Computed values

At the the RPA on a reaction (on r2SCAN's orbitals) level, LaYH₄ in P4/mmm, #123 (reaction: release_H2) shows a reaction energy for H₂ release in the random phase approximation of 1.92 eV per molecule.
Measurements on MgZn2O3 (alloy, P63mc) find a band gap of 3.99 eV (film, optical transmission). According to DD-RSH-CAM with spin-orbit coupling, MgZn₂O₃ in Immm, #71 has a calculated E_gap of 4.94 eV.